crystal	space group	system	theory	remark	computed E_gap [eV]	experiment
monoclinic SnPbGe2Si16	Pm, No. 6	+4.5% biaxial strain in the (001) plane	HSEsol	doubtful: the step to a band edge, which was taken from another method's bands, may not hold here	0.00	-
tetragonal NaSrGa6	P4/mmm, No. 123	-	r2SCAN+D3(BJ)	-	0.00	-
tetragonal TiO2	P42/mnm, No. 136	on the lattice of GeO2	PBE0	-	4.40	unstrained TiO2 (rutile, P42/mnm): band gap 3.0 eV
rhombohedral In2CS	R3m, No. 160	-	HSE06 hybrid DFT	-	0.42	-
trigonal NbMo3C2N2	P3m1, No. 156	+1.2% biaxial strain in the (0001) plane	r2SCAN+D3(BJ)	-	0.00	-
trigonal ZrNb2MoN4	P3m1, No. 156	-	WC	-	0.00	-
B1 RbH	-	+0.75% biaxial strain in the (001) plane	vdW-DF-cx	-	2.96	unstrained RbH (Fm-3m): band gap 4.91 eV (powder, optical transmission)
cubic BaZrO3	Pm-3m	on the lattice of SrZrO3	GW (G0W0 from PBEsol)	-	4.88	unstrained BaZrO3 (perovskite, Pm-3m): band gap 5.0 eV (powder, optical spectroscopy)
orthorhombic Ag2CuSn	Pmn21, No. 31	at 10 GPa	DFT-LDA	-	0.00	-
monoclinic AgPS3	C2/m, No. 12	-	rev-vdW-DF2	-	1.23	-
hexagonal ordered Sn0.5Si0.5C	P63mc, No. 186	-2.4% biaxial strain in the (0001) plane, other dimensions held	GW (G0W0 from PBE)	-	1.53	-
monoclinic Hg2SO4	P2/c, No. 13	-	PBE0@PBE	-	3.85	-
CaCN2	R-3m	-0.5% biaxial strain in the (0001) plane	PBE0@PBE	-	5.64	-
CaF2-type AuGa2	-	on the lattice of AuAl2	GGA-PBE	-	0.00	unstrained AuGa2 (CaF2 type, Fm-3m): band gap 0 eV (a metal, no gap)
zinc-blende GaP	F-43m, No. 216	-	PBE+SOC	-	1.55	band gap 2.3 eV (zinc-blende, indirect)
GaAlTe2	-	sheet, +0.8% biaxial strain in its plane	PBE0@PBE	-	3.15	-
tetragonal ordered Hf0.5Zr0.5O2	I41/a, No. 88	-	HSE06@PBE	-	6.30	-
orthorhombic CaCdAsI	Pmm2, No. 25	+2% uniaxial strain along [001]	GLLB-SC	-	2.24	-
monoclinic ordered W0.75Mo0.25O3	Cm, No. 8	-2.4% uniaxial strain along [100]	GGA-PBEsol	-	0.90	-
orthorhombic Cs2PtH3F3	Fmm2, No. 42	-	r2SCAN+D3(BJ)+SOC	-	3.09	-
rhombohedral ordered Sr0.25Ca0.75O	R-3m, No. 166	-	PBE+D3(BJ)	-	3.46	-
Sr2ZrSnO6	P4/m	-	HSE06 hybrid DFT	-	5.10	-
NaCl-type NaBr	-	-	GW (G0W0 from PBE)	-	6.49	band gap 7.5 eV (rock-salt, approximate)
trigonal ordered GaTe0.5Se0.5	P3m1, No. 156	P3m1 order with 40% unlike pairs	HSE06@PBE	-	0.71	GaTe0.5Se0.5 (alloy, monoclinic, C2/m): band gap 1.8 eV (nanostructure, photoluminescence)